| Crystal | Symmetry | System | Method | Rigidity modulus [GPa] | Young's modulus (Y) [GPa] | experiment |
|---|---|---|---|---|---|---|
| sodium nickel oxide (Na2NiO2) | C2/m | - | r2SCAN+rVV10 | 40 | 103 | - |
| barium ruthenium germanide (BaRuGe4) | I4/mcm | - | r²SCAN | 37 | 94 | - |
| alpha-zirconium | P63/mmc | - | GGA-PBE | 35 | 93 | shear modulus = 36.3 GPa (sound velocities), Young's modulus = 96 GPa (hcp) |
| Os3Al4Si | P4/mmm | - | r²SCAN | 109.2 | 282 | - |
| Pd4In intermetallic | I4/m | - | r²SCAN | 49 | 133 | - |
| Zn5(ClO4)(NO3)9 | P1 | - | r2SCAN+rVV10 | 10 | 26 | - |
| molybdenum rhenium boride (Mo2ReB3) | Cmcm | - | GGA-PBE | 173 | 440 | - |
| Li5NBr2 | Immm | - | r²SCAN | 18 | 45 | - |
| scandium beryllium silicide (Sc2BeSi2) | P4/mbm | - | GGA-PBE | 73 | 176 | - |
| Re5RuB2 | Cm | - | r²SCAN | 185.1 | 477 | - |
| magnesium beryllium nitride (MgBe2N2) | P-3m1 | - | GGA-PBE | 165 | 380 | - |
| rhombohedral lanthanum aluminum oxide | R-3c | - | GGA-PBE | 95.6 | 244 | - |
| lutetium iron boride (LuFe3B2) | P6/mmm | without spin polarization | r²SCAN | 126 | 321 | - |
| beryllium iron zirconium oxide (Be3Fe2Zr3O12) | Ia-3d | - | r2SCAN+U | 118 | 301 | - |
| cesium indium chloride (Cs3InCl6) | F-43m | - | r²SCAN | 6 | 17 | - |
| cerium gold germanide (CeAuGe) | P63mc | - | r²SCAN | 46 | 117 | - |